[PBE] AlYN2(11-20) [R3m], 6.8 Å thick film: ionization potential = 3.52 eV
[PBEsol] fluorite CdF2 [Fm-3m], (110) surface, 21.0 Å film: ionization potential = 7.37 eV; vs experiment: CdF2 (Fm-3m): ionisation energy = 11.7 eV (photoemission threshold, Ar-sputtered and annealed surface, UPS)
[r²SCAN+rVV10] 2H-WSSe, freestanding sheet, thickness 1 layer (remark: doubtful): ionization potential = 5.27 eV
[WC] CdCl2-type CoCl2 [R-3m], freestanding sheet, thickness 1 layer: ionization potential = 6.19 eV
[r²SCAN] Ge5Si(010) [Imm2], 18.2 Å film with H-terminated surfaces: ionization potential = 4.41 eV
[LDA] ordered PbS0.5Se0.5(10-10) [R-3m], 6.1 Å thick film: ionization potential = 4.58 eV
[HSE06@PBE] alpha-GeSe, freestanding sheet, 2-layer slab: ionization potential = 4.78 eV; vs experiment: GeSe (orthorhombic (GeS-type, Pnma)): ionisation energy = 5.47 eV (photoemission)
[HSE06@PBE] ordered BiSbSe1.5Te1.5 [Cm], freestanding sheet, thickness 1 layer (remark: doubtful): ionization potential = 5.82 eV
[LDA] ZrAsBr [P3m1], freestanding sheet, 3-layer slab (remark: doubtful): ionization potential = 4.41 eV
[vdW-DF-cx] HgNa2O2(110) [I4/mmm], 7.4 Å thick film: ionization potential = 4.51 eV
[PBEsol] ordered Sn0.75Ge0.25Se, freestanding sheet (remark: doubtful): ionization potential = 4.40 eV
[PBE+D3(BJ)] HfSSe [P3m1], freestanding sheet, thickness 1 layer: ionization potential = 5.73 eV
[PBE+D3(BJ)] CdZn3O4 [P3m1], (11-20) surface, 4.9 Å film: ionization potential = 5.90 eV
[MS2] CaCd2As2 [P-3m1], (11-20) surface, 4.5 Å film: ionization potential = 4.75 eV
[PBEsol] rutile TiO2(100), 6.9 Å thick film: ionization potential = 7.82 eV; vs experiment: TiO2 (P42/mnm): ionisation energy = 8 eV ((110) face)
[PBEsol] MgCdSSe [P3m1], (11-20) surface, 10.4 Å film: ionization potential = 5.96 eV